1. Bi2TeSe (P3m1), +1.5% uniaxial strain along [11-20]: PET-OMAD-S+D3(BJ) (machine-learned potential) average volume per atom 29.5 A^3/atom
2. SnO2 (P6222): PBE+D3(BJ) average volume per atom 22.9 A^3/atom [lab value: SnO2 (P42/mnm): volume = 11.92 Å³/atom (diffraction)]
3. WMoS4, two-dimensional (2D) nanosheet: revPBE conduction band minimum below the vacuum level 4.06 eV
4. AlTaO4 (P-4m2): PBEsol (remark: without LO-TO splitting) highest Γ-point phonon frequency 771 cm^-1
5. orthorhombic WTi3O8 (Cmmm): PBE average volume per atom 11.0 A^3/atom
6. tetragonal strontium titanate (SrTiO3) (P4/mbm), +1.6% biaxial strain in the (110) plane: PET-OMAD-S+D3(BJ) (machine-learned potential) average volume per atom 11.8 A^3/atom [lab value: unstrained SrTiO3 (Pm-3m): volume = 11.85 Å³/atom (diffraction)]
7. orthorhombic Ga5AlP3As3 (Pmm2), -2% uniaxial strain along [001]: PBEsol theoretical band gap 1.02 eV
8. rutile-type zirconia: rigid-ion Morse (force field) (remark: doubtful) energy per atom referenced to the P42/nmc structure -84.21 meV per atom
9. monoclinic PtPdGeSi (Pm), -2% uniaxial strain along [100]: PBEsol density of states within about 0.2 eV of the Fermi energy 0.250 states/eV per atom, total energy per atom referenced to zero strain 3.241 meV per atom, axial stress under uniaxial loading (tensile positive) -3.334 GPa
10. rhombohedral ScBi2FeO6 (R3), +2% biaxial strain in the (0001) plane: SevenNet-0 (machine-learned potential) average volume per atom 13.8 A^3/atom
11. trigonal MnCuTe2 (P-3m1), +3% shear strain between [11-20] and [0001]: PET-OMat-S (machine-learned potential) total energy per atom referenced to zero strain 0.741 meV per atom, shearing stress (τ) 0.363 GPa
12. tetragonal Hf2Nb2VN5 (I4/mmm): PBEsol spin polarisation of the electronic states near the Fermi level 14.12 %, maximum local spin moment 0.944 Bohr magnetons
13. Ga5AlP6 (P3m1): PBEsol (remark: doubtful) CBM effective mass 0.17 mₑ
14. monoclinic Sn3SiO8 (C2/m), +0.5% biaxial strain in the (001) plane: PBEsol average volume per atom 11.0 A^3/atom
15. rhombohedral Cu2PtNi (R3m): MACE-MPA-0 (machine-learned potential) (remark: without LO-TO splitting) highest Γ-point phonon frequency 251 cm^-1
16. hexagonal Ge3Sn3N8 (P-6): PET-OMat-S (machine-learned potential) Hill-averaged shear modulus GH 50.73 GPa, VRH-averaged elastic modulus E 128.8 GPa, second-order elastic constant C11 149.8 GPa, second-order elastic constant C12 67.91 GPa, second-order elastic constant C13 36.76 GPa, second-order elastic constant C33 267.5 GPa
17. hexagonal CaGa2 (P6/mmm), started as P6/mmm: PBE (remark: doubtful: it includes the strain energy of another functional's geometry) energy per atom referenced to the R-3m structure -132.2 meV per atom
18. bcc silver: EAM (force field) energy relative to fcc 32.90 meV per atom
19. rhombohedral HfZr2Nb2N5 (R3m), -0.5% uniaxial strain along [0001]: MACE-MPA-0 (machine-learned potential) total energy per atom referenced to zero strain 0.210 meV per atom, axial stress under uniaxial loading (tensile positive) -1.142 GPa
20. Co3Mn (Pm-3m), +0.5% biaxial strain in the (001) plane: MEAM (force field) average volume per atom 11.2 A^3/atom
21. monoclinic IrPt2NiSi4 (Pm), -4.5% biaxial strain in the (001) plane: PBEsol average volume per atom 13.3 A^3/atom
22. tetragonal Pt2LiZn (P4/mmm): PET-OMAD-S (machine-learned potential) heat of formation -0.53 eV atom⁻¹
23. orthorhombic MgPb (Pmma), +3% biaxial strain in the (001) plane, other dimensions held: PBEsol mean Fermi speed 10.87 10⁵ m/s, ⟨σ∥⟩ (tension positive) 2.510 GPa
24. rock-salt tin telluride (Fm-3m), -3% biaxial strain in the (001) plane: PBE lowest q = 0 optical phonon frequency ν_opt (minus sign if imaginary) -27.64 cm^-1